Calculated properties

When Ru$_{2}$PdNiSiGe$_{3}$ in P1, no. 1 (ordering with P1 symmetry, 17% of pairs unlike) is calculated with N12 (remark: doubtful: it includes the strain energy of another functional's geometry), the E − E(Cm ordering) is -7.680 meV/atom.

We ran rev-vdW-DF2 on Bi$_{4}$Te$_{4}$SeS in P2/m, no. 10 and found that its volume is 32.3 Å^3/atom.

We ran r²SCAN on Ba$_{2}$Ru$_{2}$AsPF$_{2}$ in Imma, no. 74 (+4.5% [100]/[001] shear strain) and found that its energy difference ΔE with respect to the unstrained lattice is 4.881 meV/atom and its shearing stress is 1.736 GPa.

We ran PBEsol on Mn$_{2}$AlSi in I4/mmm, no. 139 (AFM, alternating (001) planes) and found that its volume is 11.9 Å^3/atom.

When Sc$_{2}$InGa$_{2}$N$_{5}$ in P$\bar{1}$, no. 2 (ordering with P$\bar{1}$ symmetry, 44% of pairs unlike) is calculated with PET-OMAD-S (machine-learned potential), the E − E(C2/m ordering) is -3.223 meV/atom.

We ran PBEsol on Zn$_{2}$MgSi$_{2}$O$_{7}$ in P$\bar{4}$2$_{1}$m, no. 113 and found that its calculated energy band gap is 2.23 eV.

We ran r²SCAN on Bi$_{2}$SeO$_{6}$ in Cmce, no. 64 and found that its calculated energy band gap is 0.94 eV.

We ran PBEsol on CaCu$_{5}$As$_{4}$ in P$\bar{3}$m1, no. 164 and found that its E$_{form}$ is -0.14 eV/atom.

When Hg$_{3}$AsCl$_{3}$ in Pm, no. 6 is calculated with optB88-vdW, the volume is 29.9 Å^3/atom.

When Cs$_{3}$NbO$_{4}$ in I$\bar{4}$2m, no. 121 (keeping the Rb$_{3}$NbO$_{4}$ lattice) is calculated with HSE06, the calculated energy band gap is 4.91 eV.

When Ca$_{2}$ZrTiO$_{6}$ in P4/mmm, no. 123 is calculated with rigid-ion Morse (force field), the lowest Γ-point phonon frequency excluding acoustic modes (imaginary reported as negative) is -36.34 1/cm.

When Sr$_{2}$Au$_{2}$InGa$_{5}$ in C2, no. 5 is calculated with r²SCAN, the volume is 21.9 Å^3/atom.

We ran r²SCAN on SnSi$_{2}$O$_{6}$ in C222, no. 21 (keeping the Si$_{2}$GeO$_{6}$ lattice) and found that its mean NN distance is 1.625 Å and its mean Sn-site bond distance (CN = 4) is 1.913 Å.

When MgSnO2 in Imma (on the lattice of CdSnO2) is calculated with rVV10, the calculated minimum direct band gap is 1.674 eV.

When CaNiSi$_{2}$ in Cmcm, no. 63 is calculated with PBEsol, the lowest Γ-point phonon frequency excluding acoustic modes (imaginary reported as negative) is 120.7 1/cm.

When RhSn$_{2}$ in I4/mcm, no. 140 ((110) biaxial strain, ε = +1%) is calculated with r²SCAN, the volume is 20.0 Å^3/atom. In the lab, unstrained RhSn2 (I4/mcm) shows a volume of 19.25 Å³/atom (diffraction).

When Mg$_{2}$Al$_{2}$S$_{3}$Te$_{2}$ in P$\bar{3}$m1, no. 164 is calculated with LDA, the E$_{form}$ is -1.09 eV/atom.

When C$_{10}$H$_{5}$ClO$_{3}$ in P$\bar{1}$, no. 2 (at p = 2 GPa) is calculated with optB88-vdW, the electron effective mass m* is 3.80 m₀.

We ran MACE-MPA-0 (machine-learned potential) on WAg in Pm-3m (at 12 GPa) (remark: without LO-TO splitting) and found that its top zone-centre optical mode is 177 1/cm.

When Nb$_{6}$Cr$_{2}$Sn in Imm2, no. 44 is calculated with r²SCAN, the volume is 16.9 Å^3/atom.

When Ti$_{5}$Ru$_{3}$ in Im$\bar{3}$m, no. 229 is calculated with LDA+SOC, the magnetic moment per atom is 0.00 μ_B/atom.

When K$_{2}$TiFCl$_{4}$ in P4/mmm, no. 123 is calculated with OFR2, the magnetic moment per atom is 0.12 μ_B/atom.

When CrCu4Rh2Pd in P-4m2 is calculated with PET-OMat-S (machine-learned potential), the G$_{VRH}$ is 57.38 GPa, the VRH-averaged elastic modulus E is 153.6 GPa, the elastic tensor component C$_{11}$ is 207.3 GPa, the elastic tensor component C$_{12}$ is 146.0 GPa, the elastic tensor component C$_{13}$ is 130.4 GPa and the elastic tensor component C$_{33}$ is 201.2 GPa.

When HfZr3Si2C6 in P3m1 is calculated with r²SCAN, the volume is 14.3 Å^3/atom.